When monoclinic Zn2MoO7Te in P21 (on the r2SCAN structure) is calculated with DD-r2SCANH with spin-orbit coupling, the computed bandgap energy is 5.89 eV.
We ran rev-vdW-DF2 on beta-SeCl4 and found that its enthalpy of formation is -0.51 eV per atom. In the lab, SeCl4 (C2/c) shows a formation enthalpy of -183 kJ/mol (298 K).
When tetragonal Fe2As in P4/nmm is calculated with vdW-DF-cx, the cell volume per atom is 12.3 Å³/atom. As measured, it has a volume of 13.10 Å³/atom (diffraction).
We ran PBE on alpha-ThC2 and found that its cell volume per atom is 15.6 Å³/atom. When it is measured, the volume is 14.69 Å³/atom (diffraction).
When L12 AlZr3 is calculated with PBE0, the cell volume per atom is 20.8 Å³/atom. When AlZr3 (Pm-3m) is measured, the volume is 21.18 Å³/atom (diffraction).
We ran r2SCANh on columbite Nb2CoO6 and found that its enthalpy of formation is -2.63 eV per atom.
When orthorhombic Fe2Ca2O5 in Pnma is calculated with PBEsol, the lattice constant b is 14.608 Å and the length of lattice vector c is 5.504 Å. Measurements on Fe2Ca2O5 (Pnma) find a = 5.425, b = 14.769, c = 5.598 Å (diffraction, on the paper's own axes).
We ran r2SCAN+rVV10 on Gd3Ga5O12 in Ia-3d and found that its cell volume per atom is 11.7 Å³/atom. Experiment gives Gd3Ga5O12 (Ia-3d) a volume of 11.87 Å³/atom (diffraction).
When monoclinic LiNaHSiB3O8 in P21/c is calculated with vdW-DF3-opt2, the B0 is 59 GPa.
We ran r2SCAN-L on B20 RuGe and found that its cell volume per atom is 14.6 Å³/atom.
When nine-layer rhombohedral RuBaO3 is calculated with MS2, the Ru spin magnetic moment ms is 0.79 μB.
When cubic Laves phase Ir2Sc is calculated with PET-OMat (a learned potential that was trained on PBE), at its own relaxed structure and not DFT's, the enthalpy of formation is -0.75 eV per atom. In the lab, it shows a formation enthalpy of -198.9 kJ/mol (powder, direct synthesis calorimetry).